{"formula": "ZnAl₂O₄ spinel", "sg": "Fd3̄m", "case": "substitutional Si impurity at the Al site (Si_Al), with 25% silicon", "xc": "LAK", "theoretical width of the largest electronic gap close to EF [eV]": 3.806, "theoretical occupied-unoccupied gap [eV]": 0.000}
{"formula": "hcp Y", "case": "(0001) face, 11.1 Å thick layer", "xc": "WC", "electron work function [eV]": 3.3, "measured": "Y (P63/mmc): work function 3.1 eV (photoelectric measurement)"}
{"formula": "KCrS₂", "sg": "R3̄m", "case": "(112̄0) face, 7.2 Å thick layer", "xc": "r2SCAN", "surface formation energy [J m⁻²]": 0.6}
{"formula": "FeB-type HfSi", "case": "(100) face, 6.9 Å thick layer", "xc": "PBE", "electronic density of states near the Fermi level (within about 0.2 eV) [states/eV per atom]": 0.500}
{"formula": "ordered InTe₀.₅Se₀.₅", "sg": "Cm", "case": "freestanding sheet, 1 monolayer", "xc": "HSE06@PBE", "theoretical direct gap Eg,dir [eV]": 2.128}
{"formula": "RbAuSe", "sg": "Cmcm", "case": "neutral Au antisite on the Se site (Au_Se), 24-atom supercell at +1.6% (100) epitaxial strain", "xc": "PBEsol", "largest local magnetic moment (spin contribution) [μ_B]": 0.165}
{"formula": "rutile VO₂", "case": "neutral interstitial Li atom (Liᵢ), 24-atom simulation cell", "xc": "HSE06", "total spin moment per cell [μ_B]": 9, "largest local magnetic moment (spin contribution) [μ_B]": 0.963}
{"formula": "TaNb₂N₃", "sg": "P6̄m2", "case": "(112̄0) face, 7.3 Å thick layer", "xc": "r2SCAN", "electronic density of states near the Fermi level (within about 0.2 eV) [states/eV per atom]": 0.500}
{"formula": "Co₂Pd", "sg": "I4/mmm", "case": "(110) face, 5.5 Å thick layer", "xc": "PET-OMat-S (machine-learned potential)", "surface formation energy [J m⁻²]": 2.0}
{"formula": "Al₂Cu", "sg": "P3̄m1", "case": "(112̄0) face, 4.3 Å thick layer", "xc": "EAM (force field)", "surface formation energy [J m⁻²]": 1.3}
{"formula": "ordered SnS₁.₅Se₀.₅", "sg": "Pm", "case": "freestanding sheet, 1 monolayer", "xc": "vdW-DF-cx", "remark": "doubtful", "ionization potential (IP) [eV]": 6.4}
{"formula": "layered hexagonal AlN", "case": "substitutional In impurity at the Al site (In_Al), 1 out of 16", "xc": "PBE+D3(BJ)", "theoretical width of the largest electronic gap close to EF [eV]": 3.198, "theoretical occupied-unoccupied gap [eV]": 3.198, "measured": "undoped AlN (2H, P63mc): band gap 6.2 eV (300 K)"}
{"formula": "NaCl-type InSe", "xc": "MACE-MPA-0 (machine-learned potential)", "polycrystalline longitudinal sound velocity [km s⁻¹]": 3.038, "vt (polycrystal) [km s⁻¹]": 1.633, "θD from the mean sound velocity [K]": 182.1, "measured": "InSe (hexagonal): Debye temperature 190 K"}
{"formula": "La2Pd4CdPb", "sg": "P-3m1", "case": "(10-10) surface, 4.0 Å film", "xc": "PBE", "electronic density of states near the Fermi level (within about 0.2 eV) [states/eV per atom]": 0.749}
{"formula": "Ag₂InGaS₄", "sg": "I4̄", "case": "neutral missing In atom (V_In), 32-atom simulation cell", "xc": "PBE", "mean outward relaxation of the nearest neighbours around the defect [Å]": -0.069, "largest atomic shift in the host crystal [Å]": 0.227}
{"formula": "GeSi3", "sg": "P21/m", "case": "neutral Si interstitial, 32-atom cell, Ge-rich", "xc": "MACE-MPA-0 (machine-learned potential)", "ΔEf [eV]": 2.7}